Computed values

formula  space group  method  result  measured
Ca2FeO3  P-3m1  r2SCAN+U  computed least direct gap 2.94 eV  -
BiKO2  C2/c  PBE  computed least direct gap 1.90 eV  -
CdBaLi2As2  P3m1  HSE06  computed least direct gap 0.96 eV  -
BiNaO2  Fdd2  HSE06  computed least direct gap 2.48 eV  -
GaLiSe2  Pmc21  HSE06  computed least direct gap 2.34 eV  GaLiSe2 (Pna21): band gap 3.65 eV (single crystal, 298 K)
AsTeS  Pba2  r2SCAN+D4  computed least direct gap 1.51 eV  -
BiLa3S6  P21/m  HSE06  computed least direct gap 1.79 eV  -
defect chalcopyrite Ga2HgS4  -  HSE06  computed least direct gap 2.70 eV  smallest direct gap 2.84 eV
NaTlTeCl6  P312  HSE06  computed least direct gap 3.35 eV  -
PdTl2Se2  Pbam  HSE06  computed least direct gap 0.86 eV  -
MnMgS2  C2/c  HSE06  computed least direct gap 3.06 eV  -
Au2CaF8  I4/m  HSE06  computed least direct gap 3.93 eV  -
CuNaO  I4/mmm  HSE06  computed least direct gap 2.83 eV  -
C2NCl5  P21/m  r2SCAN+rVV10  computed least direct gap 4.66 eV  -
InZnLi3Si2  I212121  HSE06  computed least direct gap 0.40 eV  -
RbZn2BO3Cl2  R32  HSE06  computed least direct gap 5.93 eV; density 2.89 g/cm³; energy above competing phases -30 meV/atom  -
LiMn2P2O8  P1  r2SCAN+U  computed least direct gap 0.65 eV  -
HfSe2S3  Cmcm  HSE06  computed least direct gap 0.18 eV  -
ScCuRaSe2S  Cmcm  HSE06  computed least direct gap 1.89 eV; density 6.08 g/cm³  -
MoCs2Cl4  P4/mmm  HSE06  computed least direct gap 3.18 eV; density 2.99 g/cm³  -
V4CrO4F2  P2/m  r2SCAN+U  computed least direct gap 1.97 eV  -
tetragonal RbCrF3 perovskite  I4/mcm  r2SCAN+U  computed least direct gap 2.15 eV  -
Sr4Bi2O  I4/mmm  HSE06  computed least direct gap 1.62 eV; density 5.90 g/cm³; energy above competing phases -76 meV/atom  -
K3AgS2  Ibam  HSE06  computed least direct gap 3.25 eV  -
GaInBi2O6  Pm  HSE06  computed least direct gap 3.99 eV  -
CrCoO3  R-3  r2SCAN+U  computed least direct gap 2.42 eV  -
SnMgLi2Se4  Pmn21  HSE06  computed least direct gap 2.64 eV  band gap 2.62 eV (orthorhombic diamond-like, powder, 300 K, UV-vis-NIR diffuse reflectance)
Ca2SbN3  C2/m  HSE06  computed least direct gap 2.32 eV  -
BPO4  P1  HSE06  computed least direct gap 9.47 eV  -
CoCaO2  P-421m  r2SCAN+U  computed least direct gap 2.76 eV  -
AlSiCN  P3m1  HSEsol  computed least direct gap 4.31 eV; density 3.29 g/cm³  -
3R-WS2  -  HSE06  computed least direct gap 2.35 eV  smallest direct gap 2.06 eV (3R, 77 K, A exciton transition energy, exciton binding not added)